* CaTiO3 (space group R-3): rev-vdW-DF2 calculated direct band gap 3.712 eV [lab value: CaTiO3 (orthorhombic perovskite, Pnma): smallest direct gap = 3.5 eV (Gamma-Gamma, approximate)]
* HZO (HfZrO<sub>4</sub>) (space group #11): HSE06@PBE calculated direct band gap 6.381 eV
* BaPbHf<sub>2</sub>O<sub>6</sub> (space group #123): HSE06@PBE calculated direct band gap 5.022 eV
* LuGa<sub>2</sub>AlO<sub>6</sub> (space group #146): optB88-vdW calculated direct band gap 2.905 eV
* NaAg<sub>4</sub>I<sub>5</sub> (space group #12): GGA-PBE calculated direct band gap 1.336 eV
* SiSn (space group F-43m): GW (G0W0@PBE) calculated direct band gap 0.956 eV
* tetragonal rutile tin dioxide, applied [100]–[001] shear of +0.75%: HSE06@PBE calculated direct band gap 2.378 eV [lab value: unstrained SnO2 (P42/mnm): band gap = 3.6 eV (bulk)]
* Sb2AsPO8 (space group C2): PBE0@PBE calculated direct band gap 5.637 eV
* CdZn<sub>3</sub>O<sub>4</sub> (space group #160): optB88-vdW calculated direct band gap 0.247 eV [lab value: CdZn3O4 (alloy, P63mc): band gap = 2.46 eV (film, near-band-edge luminescence)]
* Mg<sub>3</sub>ZnO<sub>4</sub> (space group #123): HSE03 calculated direct band gap 5.093 eV
* HfSnO<sub>4</sub> (space group #13), at the lattice parameters of HfTiO<sub>4</sub>: GGA-PBEsol calculated direct band gap 3.609 eV
* cubic LAO, applied [001]–[110] shear of +1.12%: GW (G0W0@PBEsol) calculated direct band gap 4.988 eV [lab value: unstrained LaAlO3 (R-3c): band gap = 5.6 eV (single crystal, optical measurement)]
* wurtzite boron nitride: GW (G0W0@LDA) calculated direct band gap 10.35 eV [lab value: BN (hexagonal layered, P63/mmc): smallest direct gap = 6.36 eV (film, 300 K, photocurrent excitation spectroscopy)]
* MgCdAl<sub>4</sub>O<sub>8</sub> (space group #216): PBEsol+D3 calculated direct band gap 3.428 eV
* ScSb<sub>3</sub>SeTe<sub>5</sub> (space group #8): PBE+D3(BJ) calculated direct band gap 0.499 eV
* orthorhombic MgGeN2 (space group Pna21), +3% uniaxial strain along [010], other dimensions held: GGA-PBE calculated direct band gap 2.595 eV [lab value: MgGeN2 (Pna21): band gap = 4.28 eV (film, optical transmittance)]